1. Hf4CN2 [P1, #1]: BEEF-vdW DOS within ~0.4 eV of E_F 0.297 states/eV per atom
2. Sc2ZnAl3 [Pmm2], Li substituting for Zn, 12.5% Li: HSE06 hybrid DFT DOS within ~0.4 eV of E_F 0.383 states/eV per atom
3. In3As2Sb [P-3m1, #164], neutral indium vacancy (next to 6 As), 24-atom simulation cell: MS-PBEl DOS within ~0.4 eV of E_F 0.498 states/eV per atom
4. GaAl4As2Sb3 [Cm], P substituting for Sb (next to 4 Al), 1 in 18: HSE06 hybrid DFT theoretical max. energy gap near E_F 1.437 eV, theoretical HOMO-LUMO gap 1.437 eV
5. Ga5NbSe9 [P1, #1], middle dopant pair: HSE06 hybrid DFT unit-cell edge length a 8.914 Å, lattice parameter b 8.914 Å, c-axis lattice parameter 10.94 Å, shortest Nb···Nb pair distance d_min 5.468 Å
6. LaSc3O6 [R3], Lu substituting for La, 1 in 4: HSE06 hybrid DFT theoretical max. energy gap near E_F 6.049 eV, theoretical HOMO-LUMO gap 6.049 eV
7. AlFe2B2 MAB phase: SevenNet-l3i5 (machine-learned potential) volume per atom 9.2 Å^3/atom [measured: volume = 9.28 Å³/atom (diffraction)]
8. NbZr2HfN4 [P4/mmm, #123]: PET-OMat-S (machine-learned potential) wavenumber of the lowest-lying optical phonon at the Brillouin zone centre (negative if imaginary) 108.4 cm^-1
9. wurtzite CdS [P6_3mc, #186]: r2SCAN meta-GGA unit-cell edge length a 4.164 Å, c-axis lattice parameter 6.766 Å [measured: a = 4.16, c = 6.756 Å (wurtzite)]
10. Ga8N [I4/mmm]: DFT (PBEsol) theoretical band-gap energy 0.00 eV
11. Pt7Cu5 [Pmm2]: MS-PBEl enthalpy of formation -0.13 eV atom⁻¹
12. Ti3ZrN [Pm-3m, #221]: HSE06 hybrid DFT DOS within ~0.4 eV of E_F 0.752 states/eV per atom
13. CrNaF6 [Fm-3m, #225]: r2SCAN+rVV10 (remark: doubtful: the run may have ended in a false, metastable or unconverged electronic or spin state) theoretical band-gap energy 0.00 eV
14. Cu2BaSb2Se6(010) [P-1, #2], 6.8-Å-thick slab: HSE06 hybrid DFT average nearest-neighbor distance 2.507 Å, slab thickness between the outermost nuclei 5.006 Å, shortest nearest-neighbor distance 2.398 Å
15. RuSeTe(001) [P2_13, #198], 12.3-Å-thick slab: HSE06 hybrid DFT IP 5.44 eV
16. Al7P4As3 [Cm], neutral Al vacancy (site 1 of 7), 42-atom cell: vdW-DF2 (remark: doubtful: the moment doesn't fit the electron count, so bands are partly filled on this k-mesh) total magnetic moment per cell 2.898 μB, maximum site-projected spin moment 0.262 μB